Simulation summary

TiNi5 in F-43m by MACE-MPA-0 (machine-learned potential) → lowest optical phonon at the zone centre (negative if imaginary) 65.52 cm⁻¹
NiZn3 in Pm-3m by PBE → density of states within about 0.2 eV of the Fermi level 0.352 states/eV per atom, mean Fermi velocity 9.234 10⁵ m/s
iron diboride in Pnma, -1% (010) biaxial strain by PBEsol (remark: without LO-TO splitting) → top optical phonon 944 cm⁻¹
In3SbP2 in I-4m2, -0.5% (110) biaxial strain by LDA+SOC → volume 27.4 Å³ per atom
In3PAsSb in Imm2 by PBE → energy of formation -0.18 eV per atom
Li2MoO4 in Fd-3m by PBEsol → lowest optical phonon at the zone centre (negative if imaginary) 123.5 cm⁻¹, mean electronic relative permittivity 3.538, long-wavelength refractive index (mean over directions) 1.881, birefringence (extraordinary less ordinary index) 0.000
cesium manganese iodide in P63/mmc by revTPSS → largest spin moment on one atom 4.334 μB [experiment: ordered moment 3.7 μB (for Mn, at a low temperature, by neutron scattering)]
SnGeO2 in Pmc21 by MS2 → computed smallest direct gap 1.698 eV
α-Sn in Fd-3m, at 0.5 GPa by PBEsol+SOC → density of states within about 0.2 eV of the Fermi level 0.077 states/eV per atom
Sb3As in R-3m, -1.5% (0001) biaxial strain by PBE → lattice constant a 8.384 Å, lattice constant c 11.60 Å, density 6.209 g/cm³, mean distance to the nearest neighbour 2.750 Å, shortest distance from As to its first shell of neighbours 2.750 Å, longest distance from As to its first shell of neighbours 2.750 Å
HfZrTiN3 in P3m1, +2.4% (0001) biaxial strain by LAK → density of states within about 0.2 eV of the Fermi level 0.354 states/eV per atom
InScN2 in Cm by r2SCAN0 → computed band gap 3.46 eV
Ta5NbN6 in Cm, -2% uniaxial strain along [010] by PBE → volume 11.4 Å³ per atom
Bi4SSe3I4 in Pm by PBE+D3(BJ) → computed smallest direct gap 1.535 eV
HZO in Pc, -2% (100) biaxial strain by PBEsol → energy relative to the unstrained cell 10.82 meV/atom, mean in-plane stress, positive in tension -7.433 GPa
B2 rhodium aluminide, at 6 gigapascals by rSCAN → density of states within about 0.2 eV of the Fermi level 0.241 states/eV per atom, mean Fermi velocity 6.239 10⁵ m/s